Computed values

| Compound | Symmetry | measured | Method | Result |
|---|---|---|---|---|
| Rh3Ir | Pmm2, no. 25 | - | PBE | calculated density 14.65 g cm⁻³; average nearest-neighbor distance 2.705 Å; a-axis length 2.730 Å; b 4.400 Å; c 4.727 Å; Rh–neighbour distance averaged over the 12 closest atoms 2.718 Å |
| TaW3CN3 | P3m1, no. 156 | - | PBE | calculated density 15.50 g cm⁻³; average nearest-neighbor distance 2.182 Å; a-axis length 2.889 Å; c 11.66 Å; W–neighbour distance averaged over the 6 closest atoms 2.192 Å |
| Sc3GaO6 | R3, no. 146 | - | PBEsol | calculated density 4.494 g cm⁻³; average nearest-neighbor distance 2.009 Å; a-axis length 5.245 Å; c 13.99 Å; Sc–neighbour distance averaged over the 6 closest atoms 2.119 Å; Ga–neighbour distance averaged over the 6 closest atoms 2.028 Å |
| InGaAlSbAs2 | C2 | - | PBEsol | calculated density 5.059 g cm⁻³; average nearest-neighbor distance 2.530 Å; a-axis length 5.962 Å; b 17.86 Å; c 5.957 Å; interaxial angle β in the conventional cell 90.09 deg |
| RuRh3 | Pm-3m, no. 221 | - | PBEsol | calculated density 12.65 g cm⁻³; average nearest-neighbor distance 2.669 Å; a-axis length 3.775 Å; Ru–neighbour distance averaged over the 12 closest atoms 2.669 Å; Rh–neighbour distance averaged over the 12 closest atoms 2.669 Å |
| YScCu2 | P4/mmm, no. 123 | - | PBE | calculated density 5.632 g cm⁻³; average nearest-neighbor distance 2.923 Å; Y–neighbour distance averaged over the 8 closest atoms 2.923 Å; Sc–neighbour distance averaged over the 8 closest atoms 2.923 Å |
| PdSn4 | Ccce, no. 68 | a = 6.442, b = 11.445, c = 6.389 Å (diffraction, on the paper's own axes) | PBE | calculated density 7.782 g cm⁻³; average nearest-neighbor distance 2.829 Å; a-axis length 6.545 Å; b 11.72 Å; c 6.467 Å; Pd–neighbour distance averaged over the 8 closest atoms 2.832 Å |
| Pb3SiGe2Cl18 | R32, no. 155 | - | PBE+D3(BJ) | calculated density 3.295 g cm⁻³; average nearest-neighbor distance 2.373 Å; a-axis length 11.80 Å; c 17.97 Å; Ge–neighbour distance averaged over the 6 closest atoms 2.332 Å; Si–neighbour distance averaged over the 6 closest atoms 2.236 Å |
| SnGe3F8 | C2, no. 5 | - | PBE | calculated density 3.571 g cm⁻³; average nearest-neighbor distance 1.941 Å; a-axis length 7.486 Å; b 7.320 Å; c 8.294 Å; interaxial angle β in the conventional cell 90.93 deg |
| Nb12Al2GaSn | Fm-3, no. 202 | - | r2SCAN | calculated density 7.992 g cm⁻³; average nearest-neighbor distance 2.635 Å; a-axis length 10.41 Å; Ga–neighbour distance averaged over the 12 closest atoms 2.882 Å; Sn–neighbour distance averaged over the 12 closest atoms 2.964 Å |
| WTiSe4 | Pmma | - | r2SCAN+D3(BJ) | calculated density 7.141 g cm⁻³; average nearest-neighbor distance 2.532 Å; a-axis length 12.85 Å; b 3.355 Å; c 5.906 Å; Ti–neighbour distance averaged over the 6 closest atoms 2.561 Å |
| LaCu4Ni | Cmmm, no. 65 | - | PBEsol | calculated density 8.406 g cm⁻³; average nearest-neighbor distance 2.546 Å; a-axis length 5.071 Å; b 8.812 Å; c 3.995 Å; Ni–neighbour distance averaged over the 6 closest atoms 2.489 Å |